Calculated properties

Cs3AuGe4 (space group Pmmn), (100) slab, film 7.1 angstroms in thickness; PBEsol; computed direct band gap: 0.895 eV
Pb2SSe (space group I41/amd); HSEsol; computed direct band gap: 0.697 eV; vs experiment: PbS0.5Se0.5 (alloy, Fm-3m): band gap 0.33 eV (300 K)
BaZnTiSe4 (space group P4/nbm), (101) surface, 9.6 Å film; HSE06; computed direct band gap: 2.470 eV
NaLuSe2 (space group R-3m), (11-20) surface, 4.0 Å film; sX-LDA; computed direct band gap: 3.033 eV
K4OBr2 (space group I4/mmm); HSEsol+SOC; computed direct band gap: 2.163 eV
scheelite-type CsTcO4, (001) slab, film 13.9 angstroms in thickness; HSE06; computed direct band gap: 5.276 eV
SrAlSiH (space group P3m1), (11-20) slab, film 12.6 angstroms in thickness; HSEsol; computed direct band gap: 1.520 eV
Ag2GeSTe2 (space group Cmc21), (010) surface, 7.3 Å film; HSE06; computed direct band gap: 1.487 eV
MoTe2 (space group P-6m2), isolated sheet, 2-layer-thick film; HSE12; computed direct band gap: 1.611 eV; directionally averaged hole effective mass (harmonic mean): 0.531 m₀; vs experiment: bulk MoTe2 (P63/mmc): smallest direct gap 1.03 eV (room-temperature photoluminescence)
AgSbS2 (space group P2/c), (010) slab, film 11.4 angstroms in thickness; HSE12; computed direct band gap: 1.875 eV; vs experiment: bulk AgSbS2 (miargyrite, monoclinic, Cc): band gap 1.72 eV (powder, diffuse reflectance spectroscopy)
MgTl2Cl4 (space group C2/m), (001) slab, film 15.1 angstroms in thickness; HISS; computed direct band gap: 5.002 eV
CaLa2ThN4 (space group I4/mmm), (100) slab, film 10.2 angstroms in thickness; r2SCAN+D4; computed direct band gap: 1.337 eV
Ba2Ti3Se8 (space group C2/m), (110) slab, film 13.2 angstroms in thickness; TASK; computed direct band gap: 1.289 eV
LiZnPO4 (space group I-4), (100) surface, 11.8 Å film; r²SCAN; computed direct band gap: 4.648 eV
La2S3 (space group C2/m), (010) surface, 6.3 Å film; PBEsol; computed direct band gap: 2.263 eV; vs experiment: bulk La2S3 (γ, Th3P4-defect structure, I-43d): optical gap 2.8 eV
Cs2Li3I5 (space group C2/m); HSE03+SOC; computed direct band gap: 4.361 eV
Cd3Hg2Se2Te3 (space group Cm), (010) slab, film 4.5 angstroms in thickness; HSE06; computed direct band gap: 2.324 eV
Li2HfCl6 (space group R-3), sheet, 1 layer; LDA; computed direct band gap: 4.045 eV
ZnO2 (space group Pa-3), (110) slab, film 8.6 angstroms in thickness; mTASK; computed direct band gap: 3.102 eV
YbCeSe3 (space group Cmcm), (100) slab, film 8.0 angstroms in thickness; HSE06; computed direct band gap: 0.448 eV
ZrP2O6F2 (space group P-3m1), sheet, 1 layer; r2SCAN-L; computed direct band gap: 4.492 eV
Ca2Hf3O8 (space group C2/m), (110) surface, 5.5 Å film; r²SCAN (remark: doubtful: two programs disagree under PBEsol); computed direct band gap: 4.184 eV
SrTiN2, (100) film, about 10 Å thick, with Hf for the outermost Ti; HSE06; computed direct band gap: 2.117 eV
MgYCuP2 (space group P3m1), (11-20) slab, film 8.0 angstroms in thickness; r²SCAN; computed direct band gap: 1.324 eV